According to DFT (PBEsol), KScBr4(010) (space group Cmmm) (film thickness 15.9 Å) has a computed band gap of 2.25 eV.

According to rVV10, the Hg_Ga defect (site 2 of 2) in Ga3Al2As5 (space group Cm) (1-in-9 replacement) (remark: doubtful: it includes the strain energy of another functional's geometry) has a substitution energy of 1.61 eV.

At the DFT (PBEsol) level, Sn5Si2Ge3 (space group R3m) shows a volume of 28.0 Å³/atom.

At the DFT (LDA) level, the I_Se defect in a sheet of hafnium diselenide (biaxial ε∥ = -0.8%, doping level 1 in 24) (remark: doubtful: it includes the strain energy of another functional's geometry) shows a substitution energy of -0.04 eV.

At the DFT (r2SCAN) level, the B_C defect in Ti4CN3 (space group R-3m) (1-in-4 replacement) shows a density of states within about 0.4 eV of the Fermi level of 0.356 states/eV per atom.

At the DFT (PBE) level, FeB-type titanium monosilicide(001) (film thickness 10.0 Å) shows a surface energy of 2.42 J/m2.

At the DFT (PBEsol) level, hexagonal close-packed germanium(0001) (film thickness 10.0 Å) shows a density of states within about 0.2 eV of the Fermi level of 0.478 states/eV per atom.

According to PBE+D3(BJ), Zn3SeTe2 (space group Cmc21) has a computed widest gap near the Fermi level of 0.967 eV and a computed gap between filled and empty levels of 0.967 eV.

According to vdW-DF2, Pt4Se4TeS3 (space group P3m1) (remark: doubtful: it includes the strain energy of another functional's geometry) has a formation energy of -0.16 eV/atom.

At the DFT (PBEsol) level, the neutral V_Se defect (site 1 of 2) in InGaAl2Se6 (space group R3) (relative to the pure elements, supercell of 30 atoms) shows a formation energy of 2.13 eV.

At the Stillinger-Weber (force field) level, Hg3Zn3Se3Te2S (space group P31m) shows a transverse speed of sound in a polycrystal of 1.853 km/s and an elastic Debye temperature of 207.1 K.

According to RPBE, SnGe3 (space group R3m) has a density of states within about 0.2 eV of the Fermi level of 0.052 states/eV per atom.

According to PBE0, Ti4PdPt3Sn4 (space group P-43m) has a computed band gap of 1.77 eV.

At the revPBE level, Si5C3 (space group P-43m) shows a bulk modulus of 154 GPa.

According to DFT (PBEsol), HfTiC2 (space group R-3m) has a lattice constant a of 3.158 Å, a lattice constant c of 15.39 Å, a density of 9.379 g/cm³, a mean distance to the nearest neighbour of 2.211 Å and a shortest distance between two atoms of 2.192 Å.

At the DFT (PBE) level, rhombohedral BiAlO3 (space group R3c) shows a density of 8.237 g/cm³, a mean distance to the nearest neighbour of 1.982 Å, a lattice constant a of 5.424 Å, a lattice constant c of 13.48 Å and a mean distance from Al to its 6 nearest neighbours of 1.948 Å. Experimentally, it has a density of 8.201 g/cm³ (perovskite, from unit-cell volume) and a = 5.375, c = 13.393 Å (trigonal).

At the DFT (r2SCAN) level, the (010) surface of HfNb2TiC4 (space group C2/m) (6.3 Å film) (remark: doubtful: it includes the strain energy of another functional's geometry) shows a surface energy of 3.51 J/m2.

At the SevenNet-l3i5+D3(BJ) (machine-learned potential) level, a neutral Mg vacancy (site 1 of 3) in Mg3Zn4S6Se (space group P1) (28-atom cell, from the pure elements) shows a formation energy of 5.47 eV.

At the DFT (PBE) level, HfTiSi4 (space group F222) shows a lattice constant a of 4.940 Å, a lattice constant b of 8.473 Å, a lattice constant c of 8.750 Å, a density of 6.143 g/cm³, a mean distance to the nearest neighbour of 2.594 Å and a shortest distance between two atoms of 2.577 Å.

At the r²SCAN+D3(BJ) level, a nanosheet of Sn2S3Se (space group Pmn21) (2L) (remark: doubtful) shows an electron affinity of 5.18 eV.

According to DFT (PBEsol), CdMg3ZnTe5 (space group Pm) has a volume of 32.4 Å³/atom.

According to DFT (PBE), ScGaN2(11-20) (space group P3m1) (film thickness 5.1 Å) has an ionization potential of 4.42 eV.

At the DFT (PBEsol) level, the Te_P defect in Sn4As3P (space group Pm-3m) (1-in-4 replacement) shows a density of states within about 0.4 eV of the Fermi level of 0.382 states/eV per atom.

According to r²SCAN+D3(BJ), a nanosheet of Sn3Se2S4 (space group P-1) (2L) has an ionization potential of 6.75 eV.

According to DFT (PBEsol), a neutral N vacancy (site 2 of 4) in α-Si3N4 (space group P31c) (28-atom cell) has a mean outward shift of the defect site's first shell of neighbours of -0.080 Å and a largest shift of a host atom of 0.086 Å.

According to LDA (VWN), Fe3Ni3Au2 (space group P2/m) has a magnetic moment of 1.20 μB/atom.

According to SevenNet-l3i5 (machine-learned potential), the neutral V_O defect in Ba2ZrTiO6 (space group Fm-3m) (relative to the pure elements, supercell of 30 atoms) has a formation energy of 5.63 eV.

At the DFT (LDA) level, the neutral Vac_S defect (next to 3 V) in MoVS4 (space group P-6m2) (24-atom supercell) shows a density of states within about 0.4 eV of the Fermi level of 0.241 states/eV per atom.

According to DFT (PBEsol), TiWN2 (space group P-6m2) has a lattice constant a of 2.843 Å and a lattice constant c of 5.566 Å.

At the SCAN level, Ga substituting for Al (site 2 of 2) in Al2AsSb (space group P2) (1 in 12) (remark: doubtful: it includes the strain energy of another functional's geometry) shows a substitution energy of 0.30 eV.

At the MACE-MPA-0 (machine-learned potential) level, bismuth oxyselenide(101) (space group I4/mmm) (film thickness 7.4 Å) shows a surface energy of 0.35 J/m2.

According to PET-MAD-S 1.6 (machine-learned potential), niobium phosphide (space group I41md) has an elastic constant C44 of 98.09 GPa, a Poisson's ratio (Hill average) of 0.256, a longitudinal speed of sound in a polycrystal of 6.831 km/s, a transverse speed of sound in a polycrystal of 3.913 km/s and an elastic Debye temperature of 513.8 K. Measurements on it find a C44 of 109 GPa (tetragonal non-centrosymmetric, single crystal, 77 K, ultrasound pulse-echo).